Calculated properties

Formula, Space group, Case, Method, Remark, Result, experimental value
rhombohedral AlBiO3, "R-3, rhombohedral", "+2.4% (0001) biaxial strain, out-of-plane dimension fixed", PBEsol+D3, doubtful: it relaxed to a cell whose proportions differ from the given one's by over 8%, computed band gap 2.4 eV, -
rock-salt LuS, "Fm-3m, cubic", -, r2SCAN+D3(BJ), -, volume 19 Å³/atom, volume = 18.85 Å³/atom (diffraction)
trigonal Ba3CdTa2O9, "P-3m1, trigonal", +1.5% equibiaxial strain in (0001), PBE, -, volume 15 Å³/atom, -
MgSnO3, R3m, -2% biaxial strain in the (0001) plane, rev-vdW-DF2, -, lattice constant a 3.202 Å; lattice constant c 23.14 Å; density 4.631 g/cm³; mean distance to the nearest neighbour 2.006 Å; shortest distance from O to its first shell of neighbours 1.849 Å; longest distance from O to its first shell of neighbours 2.115 Å, -
tetragonal In2AlP3, "I-4m2, tetragonal", -, PBEsol, -, elastic constant C33 101.3 GPa; elastic constant C44 46.76 GPa; Poisson's ratio (Hill average) 0.286; Vickers hardness (empirical estimate) 5.391 GPa; longitudinal speed of sound in a polycrystal 5.438 km/s; transverse speed of sound in a polycrystal 2.975 km/s, -
monoclinic Ge2CdZnO4, "Pm, monoclinic", -, PBE, -, density 5.172 g/cm³; mean distance to the nearest neighbour 2.012 Å; lattice constant a 5.722 Å; lattice constant b 3.509 Å; lattice constant c 6.199 Å; β of the conventional cell 93.27 °, -
Cr3MoN2, Imm2, -, PBEsol, doubtful: it includes the strain energy of another functional's geometry, formation energy -0.4 eV/atom, -
GeMoTe3, -, sheet, PBEsol, doubtful: the gap is so narrow that the bands may be crossed or inverted, computed smallest direct gap 0.062 eV, -
wurtzite AlP, "P6_3mc, hexagonal", [11-20]–[0001] shear strain: +2.25%, GFN1-xTB (tight binding), -, energy relative to the unstrained cell 1.048 meV/atom; shear stress 0.696 GPa, -
monoclinic NaLaZr2O6, "Cm, monoclinic", -, MACE-MPA-0+D3(BJ) (machine-learned potential), -, energy relative to the Amm2 structure -0.13 meV/atom, -
triclinic In3As2Sb, "P1, triclinic", "+2.25% (010) biaxial strain, out-of-plane dimension fixed", PBEsol, doubtful: it relaxed to a cell whose proportions differ from the given one's by over 8%, "energy relative to the unstrained cell 10.83 meV/atom; mean in-plane stress, positive in tension 2.439 GPa", -
trigonal In4ScAlN6, "P3m1, trigonal", at 15 GPa, PET-OMat-S (machine-learned potential), -, volume 14 Å³/atom, -